{"compound": "KIn(SH)4", "space_group": "I-4, tetragonal", "method": "derived from HSE06, and from the study of self-trapping (r2SCAN+rVV10, with the carrier's self-interaction removed), with any spin-orbit correction", "calculated band gap, with any spin-orbit shift, less the depth of the self-trapped hole's level [eV]": 2.39}
{"compound": "HgP2", "space_group": "P63/mmc, hexagonal", "method": "vdW-DF-cx", "volume [Å³ per atom]": 22}
{"compound": "Sr5Sb2O2", "space_group": "Pnma, orthorhombic", "method": "r²SCAN", "calculated band gap [eV]": 1.7}
{"compound": "HfSe5", "space_group": "Cmcm, orthorhombic", "method": "r2SCAN+D4", "shear modulus [GPa]": 14, "Young's modulus [GPa]": 37}
{"compound": "germanium disulfide (GeS2)", "space_group": "I-42d, tetragonal", "method": "r²SCAN", "volume [Å³ per atom]": 24, "experiment": "volume 22.88 Å³/atom (diffraction)"}
{"compound": "Cu2SiO3", "space_group": "P6/mmm, hexagonal", "method": "HSE06", "calculated band gap [eV]": 3.4}
{"compound": "MgZnGa4Te8", "space_group": "P-4, tetragonal", "method": "r²SCAN", "density [g/cm³]": 5.20, "energy above competing phases [meV/atom]": 3, "cohesive energy [eV/atom]": 2.87}
{"compound": "Cu2WO4", "space_group": "I41/amd", "method": "r2SCAN+U", "calculated least direct gap [eV]": 0.95, "experiment": "Cu2WO4 (P1): band gap 1.97 eV (powder, diffuse reflectance)"}
{"compound": "Si20S39", "space_group": "P1, triclinic", "method": "HSE06", "calculated least direct gap [eV]": 3.30}
{"compound": "SrPbSeIF", "space_group": "P4/nmm", "method": "optB86b-vdW", "volume [Å³ per atom]": 29}
{"compound": "CuHgZnBeAlTe5", "space_group": "C2", "system": "(051) surface", "method": "r2SCAN+rVV10", "surface energy [J/m²]": 0.5}
{"compound": "TlHo2(AsO4)3", "space_group": "I41/a, tetragonal", "method": "r2SCAN+rVV10, averaged at 300 K", "mean hole mass [mₑ]": 4.81}
{"compound": "NiPd4SnSi", "space_group": "P4/mmm, tetragonal", "method": "r²SCAN", "density [g/cm³]": 9.95, "energy above competing phases [meV/atom]": 69, "cohesive energy [eV/atom]": 4.64, "states at Fermi level [per eV per atom]": 0.17}
{"compound": "CsNaBa2Hg2Se2S2F2", "space_group": "C2/m, monoclinic", "method": "r2SCAN+rVV10", "density [g/cm³]": 5.91, "energy above competing phases [meV/atom]": 44, "cohesive energy [eV/atom]": 3.67}
{"compound": "(10-10) Pt2B surface", "space_group": "P63/mmc, hexagonal", "method": "r²SCAN", "work function [eV]": 5.4}
{"compound": "Ti3Ag2Al4", "space_group": "P-3m1, trigonal", "method": "r²SCAN", "energy of formation [eV per atom]": -0.3}
{"compound": "Sr5Cu6O8", "space_group": "Im-3m", "method": "r²SCAN", "volume [Å³ per atom]": 15}
{"compound": "Zn12ScHfTi4O7N11", "space_group": "Pc", "method": "r²SCAN", "calculated least direct gap [eV]": 2.28}
{"compound": "YMgAlGeO6", "space_group": "Ibca", "system": "F on O's site", "method": "a hydrogen-like model (on r2SCAN's band mass)", "remark": "a hydrogen-like estimate", "defect's deepest level by HSE06, from the nearer band edge [eV]": 0.00, "dopant donor level below the conduction-band bottom, by HSE06 [eV]": 0.00}
{"compound": "PbCdBr4", "space_group": "P2/c, monoclinic", "method": "r2SCAN+rVV10", "volume [Å³ per atom]": 31}
{"compound": "(11-21) LuIrIn surface", "space_group": "P-62m, hexagonal", "method": "r²SCAN", "remark": "on the IrIn side of (11−21), nearest to Ir", "energy of CH4's fragments side by side in r2SCAN [eV]": 0.13}
{"compound": "ZnBeSi2N4", "space_group": "Pc, monoclinic", "method": "r2SCAN+rVV10", "bulk modulus [GPa]": 224}
{"compound": "Ti2Nb4Cd4Al2C3", "space_group": "R-3m, rhombohedral", "method": "r2SCAN+rVV10", "volume [Å³ per atom]": 16}
{"compound": "Ni16CuSn4PTeSe", "space_group": "I4mm, tetragonal", "method": "r²SCAN", "energy of formation [eV per atom]": -0.2}
{"compound": "sodium cuprate(III) (NaCuO2)", "space_group": "C2/m, monoclinic", "method": "HSE06", "calculated least direct gap [eV]": 2.91}
{"compound": "Lu2IrAl3", "space_group": "P63/mmc, hexagonal", "method": "r²SCAN", "energy of formation [eV per atom]": -0.8}
{"compound": "CdAl4P4Se", "space_group": "R3m, rhombohedral", "method": "HSE06", "calculated least direct gap [eV]": 3.09}
{"compound": "Be11NiSe12", "space_group": "Fdd2, orthorhombic", "method": "r2SCANh", "density [g/cm³]": 4.81, "energy above competing phases [meV/atom]": 514}
{"compound": "GdZr6NbO16", "space_group": "P1, triclinic", "method": "r²SCAN", "shear modulus [GPa]": 65, "Young's modulus [GPa]": 170}
{"compound": "SrCa2PSI", "space_group": "P3m1, trigonal", "method": "r2SCANh", "volume [Å³ per atom]": 29}
{"compound": "Sr16Te15", "space_group": "Im-3m, cubic", "system": "spin-paired calculation", "method": "r2SCAN+rVV10", "energy of formation [eV per atom]": -2.0}
{"compound": "K2Bi2Ti3O10", "space_group": "Aea2, orthorhombic", "method": "r2SCAN+rVV10, without spin-orbit coupling, averaged at 300 K, over all directions", "mean hole mass [mₑ]": 5.65}